Computed values

tetragonal NbBiCa<sub>2</sub>O<sub>6</sub> [I4/m, tetragonal] by PBE => average volume per atom 14.4 Å³/atom
trigonal WZrN<sub>2</sub> [P-3m1, trigonal] by PBE => average volume per atom 11.2 Å³/atom
Zr2N2O [I4/mmm] by vdW-DF => formation energy per atom -2.40 eV/atom
γ-CuTi [P4/nmm, tetragonal], -2% [001] uniaxial strain by LDA (VWN) => density of states N(E) averaged over approximately E<sub>F</sub> ± 0.2 eV 0.612 states/eV per atom, average Fermi velocity 3.634 10⁵ m/s
trigonal Al<sub>2</sub>CaSi<sub>2</sub> [P-3m1, trigonal], in the SrAl<sub>2</sub>Si<sub>2</sub> lattice by r2SCAN => density of states N(E) averaged over approximately E<sub>F</sub> ± 0.2 eV 0.066 states/eV per atom
platinum (Pt) by SCAN => average volume per atom 14.9 Å³/atom; vs lab value: volume = 15.09 Å³/atom (diffraction)
trigonal Al<sub>3</sub>YLa<sub>2</sub>O<sub>9</sub> [P-3m1, trigonal] by PBE => average volume per atom 10.8 Å³/atom
trigonal Ag<sub>3</sub>CsO<sub>2</sub> [P-3m1, trigonal] by PBEsol => hole effective mass (harmonic mean over directions) 0.747 m_0
2H delafossite copper aluminum oxide, (0001)-plane biaxial strain: -2.4% by PBE => calculated E<sub>g</sub>^dir 2.495 eV
rhombohedral AlGa<sub>2</sub>InO<sub>6</sub> [R3, rhombohedral], +1% [0001] uniaxial strain by mBJ => calculated E<sub>g</sub>^dir 4.350 eV
monoclinic NiPt<sub>2</sub>ZrSi<sub>4</sub> [Pm, monoclinic], +2.4% [001] uniaxial strain by PET-OMat-S (machine-learned potential) => average volume per atom 15.7 Å³/atom
gamma-triphosphorus pentanitride by revTPSS (remark: doubtful) => hole effective mass (harmonic mean over directions) 1.010 m_0